r2SCAN run on manganese(II) metasilicate [P21/c] finished: isotropic shear modulus = 47.2 GPa, isotropic Young's modulus = 121 GPa, isotropic Poisson's ratio = 0.284, elastic constant C11 = 193 GPa, elastic constant C12 = 87.5 GPa, elastic constant C13 = 88.2 GPa
revPBE run on CrB-type HfPt finished: formation energy = -1.11 eV per atom [measured: formation enthalpy -226 kJ/mol, or -1.171 eV/atom (experimental value quoted from Gachon et al.)]